Computed values

formula & space group & case & functional & remark & result & measured \\
\hline
monoclinic CoRhScSi$_{2}$ & C2, no. 5 & +1% uniaxial strain along [100] & r²SCAN-L & - & N(E) within ~0.4 eV of E$_{F}$ 0.524 states/eV per atom & - \\
Sr4Te3 & R-3m & -0.8% uniaxial strain along [1-100] & r²SCAN+D3(BJ)-ATM & - & atomic volume 40.6 Å^3/atom & - \\
C3H9ClSi & P21/m & at 0.5 GPa & r²SCAN+D3(BJ) & doubtful & hole effective mass m$_{h}$* harmonically averaged over directions 1.840 m0 & - \\
Y4Au3Zn & P4/mmm & -1% biaxial strain in the (001) plane & r²SCAN & - & ε$_{zz}$ (z normal to the (001) plane) 0.968 % & - \\
Ga2B2As3Sb & P3m1 & - & PBEsol & - & bulk elastic modulus 81 GPa & - \\
orthorhombic MoNbO$_{5}$ & Amm2, no. 38 & at 2 GPa & r²SCAN & - & a 3.785 Å; b-axis lattice constant 3.841 Å; unit cell dimension c 12.87 Å; crystal density 4.774 g/cm3; mean NN distance 1.893 Å; average Nb-site bond length (6 nearest neighbors) 2.022 Å & - \\
triclinic C$_{10}$H$_{8}$Br$_{2}$F$_{2}$Sb$_{2}$Pt & P$\bar{1}$, no. 2 & - & HSE06+D3(BJ) & - & calculated minimum direct band gap 0.702 eV & - \\
tetragonal Mo$_{5}$VTiTa & I4mm, no. 107 & - & r²SCAN & - & crystal density 10.15 g/cm3; mean NN distance 2.708 Å; a 4.450 Å; unit cell dimension c 12.55 Å; average V-site bond length (8 nearest neighbors) 2.710 Å & - \\
cubic perovskite potassium tantalate & - & -1% biaxial strain in the (110) plane & GLLB-SC & doubtful & hole effective mass m$_{h}$* harmonically averaged over directions 1.652 m0 & - \\
orthorhombic antimony selenide & Pnma, no. 62 & - & HSE06 & - & photon energy at which the absorption coefficient reaches 10 μm⁻¹ 1.752 eV; optical reflectivity at a wavelength of 589 nm 46.77 %; n(589 nm) 5.026; extinction coefficient at 589 nm 1.206; n(193 nm) 1.066; extinction coefficient at 193 nm 1.907 & refractive index = 4.05 (at 1550 nm, crystalline state, ellipsometry) \\
tetragonal ordered Mg$_{0.5}$Cd$_{0.5}$CuTe$_{2}$ & I$\bar{4}$m2, no. 119 & - & r²SCAN & - & calculated E$_{gap}$ 0.00 eV & - \\
tetragonal Pb$_{3}$MgS$_{2}$SeTe & I4mm, no. 107 & +1.6% uniaxial strain along [110], other dimensions held & CHGNet 0.3.0 (machine-learned potential) & - & E$_{strain}$ 0.828 meV/atom; uniaxial tensile stress (negative in compression) 0.570 GPa & - \\
monoclinic CrCa$_{2}$SbO$_{6}$ & C2/m, no. 12 & - & r²SCAN & - & electron effective mass 1.06 m0 & - \\
hexagonal FeTiAs & P$\bar{6}$2m, no. 189 & - & HSE06 & - & calculated E$_{gap}$ 0.00 eV & - \\
orthorhombic Ag$_{5}$PtNi$_{3}$ & Imm2, no. 44 & no spin & HSE06 & doubtful: it includes the strain energy of another functional's geometry & energy with respect to the ferromagnetically initialized state 566.3 meV per Ni atom & - \\
Zr8Co2N & C2/m & - & r²SCAN & - & formation enthalpy -0.50 eV atom⁻¹ & - \\
tetragonal Al$_{4}$CoNi$_{2}$ & P4/mmm, no. 123 & - & MS1 & - & net magnetic moment μ 0.20 μB/atom & - \\
monoclinic ordered Cd$_{0.25}$Hg$_{0.25}$Zn$_{0.5}$S & Pm, no. 6 & - & SevenNet-l3i5+D3(BJ) (machine-learned potential) & - & arithmetic mean of the Voigt and Reuss shear moduli 18.93 GPa; modulus of elasticity (Hill average) 51.80 GPa; Poisson's ratio (Voigt–Reuss–Hill average) 0.368; longitudinal wave speed c$_{L}$ in a polycrystal 4.128 km/s; polycrystalline shear wave velocity 1.886 km/s; elastic Debye temperature θ$_{D}$ 224.8 K & - \\
orthorhombic Pt$_{2}$NiCo & Pmm2, no. 25 & - & EAM (force field) & - & polycrystalline shear wave velocity 1.920 km/s; elastic Debye temperature θ$_{D}$ 276.1 K & - \\
tetragonal tantalum arsenide (TaAs) & I4$_{1}$md, no. 109 & +1.8% shear strain between [110] and [001] & SOGGA & - & E$_{strain}$ 1.455 meV/atom; shear stress τ 1.512 GPa & - \\
θ-Al2O3 & C2/m & +3.6% uniaxial strain along [100], other dimensions held & mBJ & - & calculated minimum direct band gap 6.527 eV & unstrained Al2O3 (corundum (alpha), R-3c): optical gap = 8.8 eV (300 K, optical spectroscopy) \\
YIrAl & P-62m & - & r²SCAN & - & formation enthalpy -0.99 eV atom⁻¹ & - \\
Y2Fe2In & Cmmm & +1.6% biaxial strain in the (010) plane, other dimensions held & SevenNet-l3i5 (machine-learned potential) & - & E$_{strain}$ 4.957 meV/atom; ⟨σ$_{∥}$⟩ (tension positive) 2.266 GPa & - \\
rhombohedral RuLaBa$_{2}$O$_{6}$ & R$\bar{3}$, no. 148 & -0.8% uniaxial strain along [1-100] & vdW-DF2 & - & net magnetic moment μ 0.30 μB/atom & - \\
RbCl & Fm-3m & on the lattice of KCl & HSE06@PBE & - & calculated minimum direct band gap 6.819 eV & unstrained RbCl (Fm-3m): band gap = 8.3 eV \\
trigonal WGaLaO$_{6}$ & P312, no. 149 & - & r²SCAN & - & atomic volume 13.3 Å^3/atom & - \\
rhombohedral Be$_{2}$KBO$_{3}$Cl$_{2}$ & R32, no. 155 & - & PBEsol & - & electron effective mass 0.49 m0 & - \\
LaAgS & P4/nmm & - & HSE06 & - & N(E) within ~0.2 eV of E$_{F}$ 0.136 states/eV per atom & - \\
NaSmSe2 & R-3m & - & mBEEF & - & N(E) within ~0.2 eV of E$_{F}$ 0.782 states/eV per atom; average electron speed at the Fermi level 1.091 10⁵ m/s; degree of spin polarisation around E$_{F}$ 99.98 %; highest spin magnetic moment among all atomic sites 5.224 μB & - \\
Al4InGaP4As2 & Cm & +4.5% [001] uniaxial strain, lateral dimensions fixed & PBEsol & - & hole effective mass m$_{h}$* harmonically averaged over directions 0.220 m0; E$_{strain}$ 18.37 meV/atom; uniaxial tensile stress (negative in compression) 5.837 GPa & - \\
orthorhombic ordered Ba$_{0.5}$Sr$_{0.5}$ZrO$_{3}$ & Pmm2, no. 25 & on the lattice of BaSrTi2O6 & PBEsol & - & mean NN distance 2.094 Å; average Zr-site bond length (6 nearest neighbors) 1.975 Å & - \\
tetragonal ordered Ba$_{0.25}$Ca$_{0.75}$MgPH & I4mm, no. 107 & - & vdW-DF2 & doubtful: it includes the strain energy of another functional's geometry & formation enthalpy -0.93 eV atom⁻¹ & - \\